Computed values

Q: What does DFT (PBEsol) give for ZrPbO4 in I-4m2, no. 119?
A: The GH is 23.53 GPa, the polycrystalline Young's modulus (Hill) is 67.08 GPa, the elastic stiffness constant C11 is 241.8 GPa, the elastic stiffness constant C12 is 90.39 GPa and the elastic stiffness constant C13 is 123.1 GPa.

Q: What does DFT (PBEsol) give for HfMoGe in Pnma (+0.5% biaxial strain in the (010) plane)?
A: The minimum optical phonon frequency ω_min at the Γ point (imaginary modes negative) is 81.57 cm⁻¹.

Q: What does r2SCAN meta-GGA give for ZnO2 in Pa-3?
A: The mean phonon thermal conductivity κph at a temperature of 300 K is 12.66 W/m-K and the Tr(κL)/3 at 300 K with zero isotopic mass variance is 12.95 W/m-K.

Q: What does r2SCAN meta-GGA give for W2ZnO4 in Fd-3m, no. 227 (-2.25% biaxial strain parallel to (111), zero out-of-plane strain) (remark: without LO-TO splitting)?
A: The highest Γ-point phonon frequency is 820 cm⁻¹.

Q: What does SevenNet-0 (machine-learned potential) give for RhNiCu in P4mm, no. 99?
A: The ΔHf is 0.09 eV per atom.

Task: estimate the GW (G0W0 from PBE) result for rock-salt NaBr in Fm-3m.
Answer: calculated band gap 6.76 eV
When it is measured, the band gap is 7.1 eV.

Task: estimate the PBEsol+SOC result for MnTaGaC in P-3m1.
Answer: mean density of states in a window of roughly ±0.2 eV centred on EF 0.388 states/eV per atom, maximum spin magnetic moment on a single atom 2.301 μB and largest single-atom μ_orb (magnitude) 0.015 μB

Q: What does PET-OMAD-S (machine-learned potential) give for Ti3Nb3C4N2 in P4mm?
A: The GH is 154.4 GPa, the polycrystalline Young's modulus (Hill) is 388.6 GPa, the elastic stiffness constant C11 is 466.2 GPa, the elastic stiffness constant C12 is 215.0 GPa, the elastic stiffness constant C13 is 120.5 GPa and the elastic stiffness constant C33 is 562.5 GPa.

Q: What does rVV10 give for Cr2CP2 in R-3m, no. 166?
A: The density is 5.219 g cm⁻³, the mean NN distance is 2.186 angstrom, the a-axis length is 3.013 angstrom, the lattice constant c is 21.61 angstrom and the mean Cr-site bond distance (CN = 3) is 2.019 angstrom.

Task: estimate the DFT (PBEsol) result for Ag2InAlS2Se2 in P1, no. 1.
Answer: minimum optical phonon frequency ω_min at the Γ point (imaginary modes negative) 28.31 cm⁻¹

Task: estimate the HSE06 hybrid DFT result for YNiSb in P63/mmc.
Answer: GH 43.63 GPa, polycrystalline Young's modulus (Hill) 113.8 GPa, elastic stiffness constant C11 179.7 GPa, elastic stiffness constant C12 100.2 GPa, elastic stiffness constant C13 60.12 GPa and elastic stiffness constant C33 113.9 GPa

Q: What does DFT (PBEsol) give for CsKBiF6 in P3m1?
A: The average volume per atom is 18.6 Å³/atom.

Q: What does SCAN give for ZrSnPtS4Se2 in Cm, no. 8?
A: The electron band mass is 0.69 mₑ.

Task: estimate the evGW0@r²SCAN result for tetragonal SrZrO3 in I4/mcm.
Answer: calculated band gap 5.78 eV

Task: estimate the r2SCAN meta-GGA result for Ti2CuAl in P4/mmm, no. 123.
Answer: basal-plane ρλ 5.828 10⁻¹⁶ Ω m² and c-axis resistivity–mean free path product 14.28 10⁻¹⁶ Ω m²

Q: What does LAK give for Si4C3Ge in P-43m (at 3 GPa)?
A: The average volume per atom is 12.7 Å³/atom.

Task: estimate the r2SCAN meta-GGA result for Co2SbAsS2 in P2_1, no. 4.
Answer: electron band mass 3.06 mₑ

Q: What does DFT (PBEsol) give for Ba2Cd2In in Immm, no. 71 (remark: without LO-TO splitting)?
A: The highest Γ-point phonon frequency is 128 cm⁻¹.

Task: estimate the r2SCAN meta-GGA result for RbNbSe3 in Cmc21.
Answer: average volume per atom 29.6 Å³/atom

Q: What does WC give for Zr3SSe5 in P3m1, no. 156 (-1% (0001) biaxial strain)?
A: The calculated band gap is 0.15 eV.

Q: What does DFT (PBEsol) give for ZrGa2Al in I-4m2?
A: The electron-phonon resistivity at 300 K is 12.5 micro-ohm cm.

Q: What does DFT (PBEsol) give for BaSr3Sn2S8 in C2, no. 5?
A: The static dielectric constant ε0 is 11.2.

Task: estimate the WC result for Cu2HgSiSTe2Se in Cm (+3.6% shear strain between [001] and [010]) (remark: doubtful: the gap is so narrow that the bands may be crossed or inverted).
Answer: calculated band gap 0.08 eV

Task: estimate the PET-OMAD-S (machine-learned potential) result for In5Ga2P3As4 in R3m, no. 160.
Answer: GH 28.78 GPa, polycrystalline Young's modulus (Hill) 74.53 GPa, elastic stiffness constant C11 103.6 GPa, elastic stiffness constant C12 40.41 GPa, elastic stiffness constant C13 35.23 GPa and elastic stiffness constant C33 116.2 GPa

Task: estimate the HSEsol result for Ti5W3 in Cmmm, no. 65.
Answer: mean density of states in a window of roughly ±0.2 eV centred on EF 0.790 states/eV per atom

Task: estimate the MGGAC result for CeFe2Si2 in I4/mmm.
Answer: mean density of states in a window of roughly ±0.2 eV centred on EF 0.947 states/eV per atom

Task: estimate the HSE06 hybrid DFT result for AgZr2Al in P4/mmm.
Answer: calculated band gap 0.00 eV

Q: What does DFT (PBEsol) give for K2NbBiO6 in Fm-3m (remark: without LO-TO splitting)?
A: The highest Γ-point phonon frequency is 802 cm⁻¹.

Task: estimate the HSE06 hybrid DFT result for Mg3CdO4 in P-6m2.
Answer: calculated band gap 3.16 eV

Q: What does HISS give for CuAgSn8 in C222, no. 21?
A: The average volume per atom is 24.5 Å³/atom.

Q: What does HSE06 hybrid DFT give for Sc2SiTe in R-3m, no. 166?
A: The calculated band gap is 0.00 eV.

Q: What does r2SCAN meta-GGA give for La2AlSi in Pmc2_1, no. 26?
A: The average volume per atom is 27.6 Å³/atom.